{"formula": "Ag2CO3 (silver carbonate)", "sg": "P21/m, no. 11", "xc": "r2SCAN meta-GGA", "mean atomic volume [Å³/atom]": 12.5, "observed": "volume 12.57 Å³/atom (diffraction)"}
{"formula": "Ba2Pt6GaSb", "sg": "C2/m, no. 12", "xc": "r2SCAN meta-GGA", "mean atomic volume [Å³/atom]": 23.0}
{"formula": "Zr3Ti4", "sg": "P63/m, no. 176", "xc": "r2SCAN meta-GGA", "mean atomic volume [Å³/atom]": 20.0}
{"formula": "K2TlAsF6", "sg": "P1", "xc": "r2SCAN meta-GGA", "mean atomic volume [Å³/atom]": 19.1}
{"formula": "Rb5PSe4Cl2", "sg": "Amm2, no. 38", "xc": "r²SCAN+rVV10", "mean atomic volume [Å³/atom]": 35.9}
{"formula": "Co2Al", "sg": "Cmmm, no. 65", "xc": "r2SCAN meta-GGA", "mean atomic volume [Å³/atom]": 11.4}
{"formula": "K6YbI8", "sg": "Fm-3m, no. 225", "xc": "r²SCAN+rVV10", "mean atomic volume [Å³/atom]": 44.8}
{"formula": "Ho3Ir", "sg": "Pnma", "xc": "r2SCAN meta-GGA", "mean atomic volume [Å³/atom]": 26.0}
{"formula": "Mg8CuZn4", "sg": "I4/m", "xc": "r2SCAN meta-GGA", "mean atomic volume [Å³/atom]": 18.7}
{"formula": "Ba2Pt4ZnSn3", "sg": "P-4m2, no. 115", "xc": "r2SCAN meta-GGA", "mean atomic volume [Å³/atom]": 23.6}
{"formula": "SrCu2Te2", "sg": "P-3m1", "xc": "r²SCAN+rVV10", "mean atomic volume [Å³/atom]": 25.0}
{"formula": "Sr2WO5", "sg": "Cmcm, no. 63", "xc": "r2SCAN meta-GGA", "mean atomic volume [Å³/atom]": 16.7}
{"formula": "Cs2CaCdAs2", "sg": "P-4m2, no. 115", "xc": "r²SCAN+rVV10", "mean atomic volume [Å³/atom]": 32.9}
{"formula": "TmP5", "sg": "P21/m", "xc": "r2SCAN meta-GGA", "mean atomic volume [Å³/atom]": 19.9}
{"formula": "Ca3VI8", "sg": "R-3m, no. 166", "xc": "r²SCAN+U+rVV10", "mean atomic volume [Å³/atom]": 38.5}
{"formula": "Ba2IrN", "sg": "P4/mmm", "xc": "r²SCAN+rVV10", "mean atomic volume [Å³/atom]": 30.4}
{"formula": "AuSn2As", "sg": "R-3m, no. 166", "xc": "r2SCAN meta-GGA", "mean atomic volume [Å³/atom]": 23.4}
{"formula": "Ca3Zn8", "sg": "Immm, no. 71", "xc": "r2SCAN meta-GGA", "mean atomic volume [Å³/atom]": 20.3}
{"formula": "CeAm2P3", "sg": "Immm, no. 71", "xc": "r²SCAN+rVV10", "mean atomic volume [Å³/atom]": 24.1}
{"formula": "Bi6MgO4(PO4)4", "sg": "P-1, no. 2", "xc": "r2SCAN meta-GGA", "mean atomic volume [Å³/atom]": 13.2}
{"formula": "PdNpBr6", "sg": "C2/m", "xc": "r²SCAN+rVV10", "mean atomic volume [Å³/atom]": 31.2}
{"formula": "Ce3Sn7", "sg": "Cmmm, no. 65", "xc": "r2SCAN meta-GGA", "mean atomic volume [Å³/atom]": 27.5}
{"formula": "Ca5Rh2Sn", "sg": "I4/mcm, no. 140", "xc": "r2SCAN meta-GGA", "mean atomic volume [Å³/atom]": 27.2}
{"formula": "SrPtGeSi", "sg": "Cmcm", "xc": "r2SCAN meta-GGA", "mean atomic volume [Å³/atom]": 20.7}